Calculated properties

Calculations on Sb2Se2Te (R-3m) (+3% biaxial strain in the (0001) plane) with PBE+D3(BJ) yield a total energy per atom referenced to zero strain of 11.88 meV atom⁻¹ and a mean in-plane stress σ∥ (positive = tensile) of 2.214 GPa.

With revPBE, we obtain for Ba3TaTi2O9 (P4/mmm, tetragonal) (-3% axial strain in the [100] direction) (remark: doubtful) a density of states within about 0.4 eV of the Fermi energy of 0.191 states/eV per atom and a spin polarization P close to the Fermi level of 9.30 %.

Calculations on AgInO2 (Pmc21, orthorhombic) (in the unit cell of AgBiO2) with LDA (remark: doubtful: it relaxed to a cell whose proportions differ from the given one's by over 8%) yield a density of states within about 0.2 eV of the Fermi energy of 0.360 states/eV per atom.

With PW91, we obtain for NaBiHf2O6 (P4mm, tetragonal) a CBM effective mass of 0.97 m₀.

With PBE+U, we obtain for Co2Bi3O7 (Cmc21, orthorhombic) an a of 20.24 Å, a cell length b of 5.677 Å and a lattice parameter c of 5.697 Å.

Calculations on ordered NaTa0.5Nb0.5O3 (R3, rhombohedral) ((0001)-plane biaxial strain: +3%) with SevenNet-0+D3(BJ) (machine-learned potential) yield a total energy per atom referenced to zero strain of 15.02 meV atom⁻¹ and a mean in-plane stress σ∥ (positive = tensile) of 6.389 GPa.

With GGA-PBEsol, we obtain for Ga3V3N8 (P-6, hexagonal) an a of 8.137 Å, a lattice parameter c of 3.135 Å, a volumetric mass density of 4.378 g/cm3 and a mean NN distance of 1.789 Å.

Calculations on ordered Hg0.25Zn0.75S (Pm, monoclinic) (at 1.5 GPa) with GGA-PBEsol (remark: without LO-TO splitting) yield an ω_max(Γ) of 350 cm⁻¹.

Calculations on alpha-CsPbI3 (Pm-3m) with r²SCAN yield a formation energy per atom of -1.3 eV per atom. Experiment gives CsPbI3 (Pnma) a formation enthalpy of -538.9 kJ/mol (solution calorimetry in DMSO).

With GFN1-xTB (tight binding), we obtain for WS2 (P63/mmc, hexagonal) (-0.75% axial strain in the [1-100] direction) an atomic volume of 17 Å^3/atom. As measured, unstrained WS2 (P63/mmc) has a volume of 17.68 Å³/atom (diffraction).

Calculations on rocksalt CsCl (Fm-3m, cubic) with LDA yield an atomic volume of 39 Å^3/atom. In experiments on it, the volume is 43.24 Å³/atom (diffraction).

Calculations on B2 MgTl (Pm-3m, cubic) (biaxially strained by +1.5% in the (001) plane, cell otherwise fixed) with GGA-PBEsol yield a density of states within about 0.2 eV of the Fermi energy of 0.393 states/eV per atom, a ⟨vF⟩ of 12.60 10⁵ m/s and a mean in-plane stress σ∥ (positive = tensile) of 1.250 GPa.